First-principles data

crystal, space group, case, functional, result, measured
L21 Co₂FeSi, -, -, optB88-vdW, spin moment at the Co site 1.34 μB; spin moment at the Fe site 2.75 μB, "ordered moment 1.2 μB (L2_1 full Heusler, for Co, 300 K, XMCD at L2), ordered moment 2.6 μB (L2_1 full Heusler, for Fe, 300 K, XMCD at L2)"
cobaltous bromide (CoBr₂), P3̄m1, -, PBE+U, spin moment at the Co site 2.61 μB, "ordered moment 2.8 μB (hexagonal, for Co, neutron diffraction)"
LaCoGe₃, I4mm, -, DFT (PBE), spin moment at the Co site 0.00 μB, -
inverse spinel cobalt gallate, Imma, on the r2SCAN+U structure, PBEsol with its own U and V, spin moment at the Co site 2.59 μB, -
Co3S4, Fd-3m, -, hybrid DFT (HSE06), spin moment at the Co site 2.45 μB, -
stannite copper cobalt tin sulphide, -, -, vdW-DF2, spin moment at the Co site 2.06 μB, -